Computed values

## BaSrHfTiO6 (space group F-43m, #216)
DFT-r2SCAN results
average volume per atom: 13.3 Å3/atom

## In2O3 (space group Pbcn)
DFT-PBE results
average volume per atom: 12.8 Å3/atom
lab value: In2O3 (R-3c): volume = 12.61 Å³/atom (diffraction)

## hexagonal BaVSe3 (space group P63/mmc)
DFT-PBE results
average volume per atom: 25.6 Å3/atom
lab value: volume = 24.87 Å³/atom (diffraction)

## InGaPAs (space group P-4m2), +1.5% biaxial strain in the (001) plane
DFT (LDA) results
average volume per atom: 23.8 Å3/atom

## ZrHfN2 (space group P-6m2, #187)
r2SCAN+rVV10 results
average volume per atom: 11.7 Å3/atom

## disodium disilicate (Na2Si2O5) (space group P4/mmm, #123), -1% equibiaxial strain in (100)
DFT-r2SCAN results
average volume per atom: 9.5 Å3/atom
lab value: unstrained Na2Si2O5 (P21/c): volume = 13.09 Å³/atom (diffraction)

## 2H-SiGe
DFT-PBE results
average volume per atom: 21.9 Å3/atom

## cadmium monosulfide (CdS) (space group P6_3mc, #186)
DFT (LDA) results
average volume per atom: 24.1 Å3/atom
lab value: CdS (F-43m): volume = 24.81 Å³/atom (diffraction)

## TiSiO4 (space group P2)
rigid-ion Morse (force field) results
average volume per atom: 15.5 Å3/atom

## FeCoPdNi (space group Pmmm, #47)
DFT-PBEsol results
average volume per atom: 11.8 Å3/atom

## Mg6CdZnSe8 (space group Cmmm), -0.5% biaxial strain in the (100) plane
DFT (LDA) results
average volume per atom: 19.6 Å3/atom

## Rb2KFeF6 (space group Fm-3m)
DFT-PBE results
average volume per atom: 18.4 Å3/atom
lab value: volume = 17.44 Å³/atom (293 K, diffraction)

## 4H-carborundum, at 6 GPa
DFT-PBEsol results
average volume per atom: 10.1 Å3/atom
lab value: SiC (R3m) at ambient pressure: volume = 10.33 Å³/atom (diffraction)

## cubic CsPbBr3 (space group Pm-3m), -1.5% uniaxial strain along [110]
LAK results
average volume per atom: 42.9 Å3/atom
lab value: unstrained CsPbBr3 (Pm-3m): volume = 40.45 Å³/atom (diffraction)

## calcium lanthanum sulphide (CaLa2S4) (space group I-42d, #122), -1% equibiaxial strain in (001)
SevenNet-0 (machine-learned potential) results
average volume per atom: 23.2 Å3/atom

## monoclinic HfO2 (space group P21/c)
DFT-PBEsol results
average volume per atom: 11.3 Å3/atom
lab value: volume = 11.53 Å³/atom (diffraction)

## W2F5 (space group C2/c, #15)
DFT-PBEsol results
average volume per atom: 13.4 Å3/atom

## BiCoS3 (space group P4mm, #99), +1% strain applied along the [001] axis
DFT-PBEsol results
average volume per atom: 19.4 Å3/atom

## TaVN2 (space group Pmm2, #25)
SevenNet-l3i5 (machine-learned potential) results
average volume per atom: 10.0 Å3/atom

## 1T-niobium(IV) telluride (space group P-3m1, #164)
PBE+D3(BJ) results
average volume per atom: 25.1 Å3/atom
lab value: NbTe2 (C2/m): volume = 26.20 Å³/atom (diffraction)

## WMoAl10 (space group P312, #149), +1% equibiaxial strain in (0001)
MACE-MPA-0 (machine-learned potential) results
average volume per atom: 15.4 Å3/atom

## GeSi3 (space group P-4m2, #115)
DFT-PBEsol results
average volume per atom: 20.8 Å3/atom

## RbSrLaTeO6 (space group F-43m, #216)
MACE-MPA-0 (machine-learned potential) results
average volume per atom: 16.0 Å3/atom

## MgZnO2 (space group P-6m2, #187)
DFT-PBEsol results
average volume per atom: 11.2 Å3/atom